At the r²SCAN level, GeSc2STe3 (space group R3m) (-1% biaxial strain parallel to (0001)) shows an electronic DOS in a window of about ±0.2 eV centered on the Fermi energy of 0.239 states/eV per atom.
When GaPO4 (P3121) is measured, the volume is 12.60 Å³/atom (173 K, diffraction). At the r2SCAN+D3(BJ) level, ideal beta-cristobalite GaPO4 shows a mean atomic volume of 18.6 Å³/atom.
According to PET-MAD-S 1.6 (machine-learned potential), Sr2Ag4AlPbGe2 (space group C2) has a polycrystalline transverse sound velocity of 2.009 km s⁻¹ and a θD from elastic constants of 234.3 K.
According to LAK, the potassium zirconium tungsten oxide K2ZrWO6 (space group Fm-3m) (remark: doubtful) has an electron effective mass of 0.51 m0.
At the r²SCAN level, the rubidium magnesium indium fluoride RbMgInF4 (space group I4mm) shows a mass per unit volume of 4.315 g/cm3, an avg. NN distance rNN of 2.212 angstrom, a unit-cell edge length a of 3.999 angstrom, a unit-cell parameter c of 14.47 angstrom and an average In-site bond length (9 nearest neighbors) of 2.853 angstrom.
At the r²SCAN level, Sb4AlP4As (space group I-4m2) shows a formation energy of 0.22 eV per atom.
At the r²SCAN level, In2AlN3 (space group P3m1) (at 10 GPa) shows a lowest zone-centre optic mode frequency (negative when imaginary) of 64.85 cm-1, a mean κ_lat (T = 300 K) of 67.97 W/(m K), an in-plane (⊥ c) lattice thermal conductivity at 300 K of 77.01 W/(m K), a κL along the c axis at 300 K of 49.89 W/(m K) and an average κL at 300 K (isotopically pure) of 68.43 W/(m K).
According to r²SCAN, N2H8AtCl (space group F-43m) (under an applied pressure of 3 GPa) has a static relative permittivity of 7.3.